| Formula | Symmetry | Case | Method | Remark | Volume per atom [Å³ per atom] | experimental value |
|---|---|---|---|---|---|---|
| ordered Mg0.25Zn0.75O | P3m1 | -2.4% biaxial strain in the (11-20) plane | PET-OMat-S (machine-learned potential) | - | 12.1 | - |
| ScAl3N4 | Cm | -1% biaxial strain in the (100) plane | DFT (PBE) | - | 11.4 | - |
| Ag2CuGa | P4/mmm | at 16 GPa | DFT (PBEsol) | - | 13.5 | - |
| B2 cesium fluoride | - | - | r2SCAN meta-GGA | - | 24.0 | CsF (Fm-3m): volume 27.11 Å³/atom (diffraction) |
| Cu3NbTe2S2 | Cmm2 | - | r2SCAN meta-GGA | - | 23.5 | - |
| RuCo2Si6 | P-3m1 | - | PET-OMat-S (machine-learned potential) | - | 13.6 | - |
| Cd3Zn3S5Se | Pmm2 | - | DFT (PBEsol) | - | 18.2 | - |
| IrCo2 | P-3m1 | -1.2% uniaxial strain along [0001] | MACE-MPA-0 (machine-learned potential) | not the ground state | 12.4 | - |
| InAl2P3 | P3m1 | - | RPBE | - | 23.1 | - |
| GeSb2S4 | R3m | +1.5% biaxial strain in the (0001) plane | DFT-LDA | - | 22.0 | - |
| AlSb | Immm | - | MACE-MPA-0 (machine-learned potential) | - | 23.2 | AlSb (F-43m): volume 28.86 Å³/atom (diffraction) |
| HgZn2Sn | F-43m | - | MACE-MPA-0 (machine-learned potential) | - | 21.9 | - |
| TiW | Pm-3m | - | r2SCAN meta-GGA | - | 15.9 | - |
| Hf5Al2C3 | R-3m | - | PET-OMAD-S (machine-learned potential) | - | 15.5 | - |
| AlWMo | Imm2 | at 8 GPa | EAM (force field) | - | 16.4 | - |
| Sn3Si2GeSe12 | P2 | at 2.5 GPa | DFT (PBE) | - | 26.9 | - |